GeSi2 [Cm] | DFT-LDA | calculated widest gap near the Fermi level 0.291 eV | calculated gap between filled and empty levels 0.291 eV
SSeZn2 [P3m1], neutral missing S atom (site 1 of 3), cell size N_atoms = 36 | DFT-LDA | calculated widest gap near the Fermi level 1.398 eV | calculated gap between filled and empty levels 1.398 eV
Mg6S2Se3Te [P3m1], Br atom occupying a Se lattice site (site 1 of 3), 1-in-12 replacement | WC | calculated widest gap near the Fermi level 1.409 eV | calculated gap between filled and empty levels 0.000 eV
1T-titanium disulfide, vanadium atom occupying a Ti lattice site, +1% (0001) epitaxial strain, dopant fraction 1/9 | PBE0 | calculated widest gap near the Fermi level 0.612 eV | calculated gap between filled and empty levels 0.000 eV | net spin moment of the cell 1 μB | largest spin moment on one atom 1.335 μB; vs measured: undoped TiS2 (C6, P-3m1): optical gap 0.7 eV (298 K, Ti1+xS2, x near 0)
AsCa3Cl3 [Pm-3m], Se atom occupying a Cl lattice site, 1-in-12 replacement | GGA-PBEsol | calculated widest gap near the Fermi level 1.750 eV | calculated gap between filled and empty levels 0.000 eV
epsilon-indium monoselenide [P-6m2] | HSE06 hybrid DFT | calculated widest gap near the Fermi level 1.047 eV | calculated gap between filled and empty levels 1.047 eV; vs measured: band gap 1.31 eV (4 K, near-band-edge photoluminescence peak)
spinel Zn2SnO4 [Fd-3m] | GGA-PBEsol (remark: doubtful) | calculated widest gap near the Fermi level 0.764 eV
corundum-type indium oxide | HSE06@PBE | calculated widest gap near the Fermi level 2.397 eV | calculated gap between filled and empty levels 2.397 eV; vs measured: optical gap 3.7 eV (corundum (α))